Co3Si (P6_3/mmc), non-spin-polarized by optB88-vdW => near-Fermi-level density of states (DOS, window half-width ≈ 0.2 eV) 1.088 states/eV per atom
tantalum monoarsenide (TaAs) (I4_1md) by GGA-PBEsol => mean atomic volume 17.1 Å3/atom
V3C2 (Pnma) by MACE-MPA-0 (machine-learned potential) => formation enthalpy -0.46 eV/atom
Mn3FeSiO7 (P63) by PBE+U => largest local magnetic moment (spin contribution) 4.500 μ_B
Cs3BrI2 (P4/mmm) by GGA-PBEsol => lattice parameter along the a axis 4.422 Å, unit cell dimension c 13.30 Å, ρ_calc 4.677 g/cc, avg. NN distance r_NN 3.811 Å, shortest bond length from Br to its first coordination sphere 3.750 Å, distance from bromine to the furthest atom in its first coordination sphere 3.750 Å
ordered Sc0.25Ga0.25Al0.5N (Cm) by r²SCAN+rVV10 (remark: doubtful: it includes the strain energy of another functional's geometry) => formation enthalpy -1.46 eV/atom
NbMoRuCo (Pmmm), +1% biaxial strain in the (100) plane by r²SCAN => near-Fermi-level density of states (DOS, window half-width ≈ 0.2 eV) 0.982 states/eV per atom, mean Fermi speed 4.734 10⁵ m/s
double perovskite barium indium tantalate by WC (remark: doubtful: it includes the strain energy of another functional's geometry) => formation enthalpy -2.75 eV/atom
B4N3P (P3m1) by r²SCAN+rVV10 (remark: doubtful: the cell may not be fully relaxed) => mean atomic volume 11.4 Å3/atom
InGaSSe, sheet by HSE => theoretical minimum vertical band gap 3.018 eV
ordered Sr0.5Ca0.5ZrO3 (Cmmm) by r²SCAN+rVV10 (remark: doubtful: it includes the strain energy of another functional's geometry) => ΔE relative to P4/mmm -70.11 meV per atom
GaMn3Li2O8 (R-3m) by GGA-PBEsol => magnetic moment per atom 0.57 μB per atom
ordered GaP0.5As0.5 (P3m1), pressure: 4.5 GPa by r²SCAN => mean atomic volume 20.7 Å3/atom
Fe2Co3Ni3 (P4mm), +1% uniaxial strain along [001] by MACE-MPA-0 (machine-learned potential) => E(ε) − E(0) 0.463 meV per atom, uniaxial stress (+ tensile, − compressive) 1.355 GPa
VTl3F8 (Cmcm) by r²SCAN => magnetic moment per atom 0.00 μB per atom
rubidium auride (RbAu) (Pm-3m) by r²SCAN => mean atomic volume 34.4 Å3/atom; vs lab value: volume = 34.41 Å³/atom (293 K, diffraction)
iron dichloride (FeCl2) (C2/m), +1.5% [010] uniaxial strain, lateral dimensions fixed by rev-vdW-DF2 (remark: not the ground state; doubtful) => near-Fermi-level density of states (DOS, window half-width ≈ 0.4 eV) 0.947 states/eV per atom
NaC12, 2D sheet by rev-vdW-DF2 => electron work function 3.82 eV
ordered Hf0.5Zr0.5S2 (P-3m1), +1.5% (0001) biaxial strain by DFT-LDA => wavenumber of the lowest-lying optical phonon at the Brillouin zone centre (negative if imaginary) 30.00 cm^-1
LaSbAl2O6 (R32) by CHGNet 0.3.0 (machine-learned potential) (remark: without LO-TO splitting) => ω_max(Γ) 679 cm^-1
Ir5Sn7 (I4mm) by revTPSS (remark: doubtful) => near-Fermi-level density of states (DOS, window half-width ≈ 0.4 eV) 0.360 states/eV per atom
TaRu (P4/mmm) by GGA-PBE => near-Fermi-level density of states (DOS, window half-width ≈ 0.2 eV) 1.012 states/eV per atom, mean Fermi speed 4.783 10⁵ m/s
V2ScN2I (P-6m2) by optB88-vdW => magnetic moment per atom 0.16 μB per atom
ZrSiN2O (Cc) by GGA-PBEsol (remark: without LO-TO splitting) => ω_max(Γ) 1003 cm^-1